Simulation summary

## indium gallium aluminum arsenide (InGa2Al2As5) [Cm], Si(Ga) (site 1 of 2), 1 in 6
PBEsol results
lattice parameter a: 7.071 Å
lattice parameter b: 4.070 Å
unit-cell edge length c: 16.73 Å
⟨dNN⟩ (dopant site, 4-fold coordination): 2.416 Å
volumetric strain based on volume per atom: 0.041 %

## cubic cobalt diselenide, Te(Se), 12.5% Te
PBE results
lattice parameter a: 5.910 Å
⟨dNN⟩ (dopant site, 4-fold coordination): 2.556 Å
volumetric strain based on volume per atom: 3.610 %

## CdSnMoO6 [P312], neutral O vacancy, 27-atom cell, from the pure elements
PBE results
ΔEf: 3.53 eV

## titanium tin sulfide (TiSnS4) [Imma], (110) surface plane, 10.2 Å film
PBE results
electron affinity (EA): 5.41 eV

## Mo2S3Se, P(S) (site 2 of 3) in a sheet, 8.33% P
HSE06 results
calculated widest DOS gap near the Fermi level EF: 1.258 eV
calculated energy separation between the highest filled and lowest empty states: 0.538 eV
net spin magnetisation per cell: 1 μ_B
maximum site-projected spin moment: 0.190 μ_B

## Ga2CO [P3m1], (11-20) surface, 10.0 Å film
PBE results
WF: 4.94 eV

## GeBi2Te4 [R3m], ultrathin sheet, 2 layers
r2SCAN+rVV10 results
remark: doubtful
electron affinity (EA): 4.22 eV

## MgZnO2 [Pmmn]
HSE06@PBE results
calculated direct gap Eg,dir: 4.772 eV
observed: MgZnO2 (alloy, P63mc): band gap 4.5 eV (film)

## tantalum niobium carbide (TaNbC) [P3m1], (11-20) surface plane, 6.2 Å film
MACE-MPA-0 (machine-learned potential) results
E_surf: 2.90 J/m²

## wurtzite magnesium selenide(11-20), 4.2 Å film
HSE06@PBE results
calculated VBM–CBM gap: 4.01 eV
observed: bulk MgSe (zinc blende, F-43m): band gap 4.05 eV (300 K)

## BaSiN2(001) [Cmce], 7.6 Å film
PBE results
E_surf: 1.26 J/m²

## scandium yttrium nitride (Sc4Y3N7) [C2/m], Ca(Sc) (site 2 of 2), 8.33% Ca
optB88-vdW results
calculated widest DOS gap near the Fermi level EF: 0.236 eV
calculated energy separation between the highest filled and lowest empty states: 0.000 eV

## m-zirconium(IV) oxide(010), 5.2 Å film
PBE results
valence band maximum below the vacuum level: 3.84 eV

## Ni2GaAl intermetallic [Fm-3m], (110) surface plane, 8.1 Å film
PBEsol results
calculated VBM–CBM gap: 0.00 eV

## Al4PAsSb2(11-20) [R3m], 4.2 Å film
PBE results
electron affinity (EA): 3.71 eV

## B1 common salt(110), 8.1 Å film
PBE+D3(BJ) results
electron affinity (EA): 2.05 eV
observed: NaCl (Fm-3m): electron affinity 0.8 eV (published photoelectric threshold minus luminescence-excitation gap)

## Ta6AuAg intermetallic [Pm-3], Cd(Ag), 1 in 4
PBE results
remark: doubtful: it includes the strain energy of another functional's geometry
substitutional energy: 0.16 eV

## B1 lead monosulfide(110), 10.6 Å film
r2SCAN results
electron affinity (EA): 4.21 eV
observed: PbS (Fm-3m): electron affinity 4.6 eV (300 K)

## Hf2CN [P4/mmm]
LDA results
DOS within ~0.2 eV of EF: 0.221 states/eV per atom
avg. Fermi velocity vF: 8.878 10⁵ m/s

## Ga3PAsSb [Imm2], P(Sb) (q = 0), 30-atom cell, from the pure elements
PBEsol results
ΔEf: -0.69 eV

## PdPtSTe [R3m]
r2SCAN+D3(BJ) results
DOS within ~0.2 eV of EF: 0.528 states/eV per atom
avg. Fermi velocity vF: 6.439 10⁵ m/s

## WC-type tantalum(IV) carbide [P-6m2]
PBEsol results
volume per atom: 11.3 Å³/atom
observed: TaC (Fm-3m): volume 11.04 Å³/atom (diffraction)

## BiSbSe2Te, V(Sb) (q = 0) in a sheet, 20-atom cell, from the pure elements
PET-OMAD-S (machine-learned potential) results
ΔEf: 2.32 eV

## 1T-palladium ditelluride(10-10), 14.1 Å film
PBEsol results
WF: 4.83 eV